| formula | space group | system | theory | result | measured |
|---|---|---|---|---|---|
| orthorhombic BiSbO4 | No. 65 | - | TPSS | volume 14.5 Å³/atom | BiSbO4 (C2/c): volume = 12.86 Å³/atom (293 K, diffraction) |
| tetragonal BaSrHf2O6 | No. 123 | at 12 GPa | HSE06 | calculated minimum direct band gap 5.556 eV | - |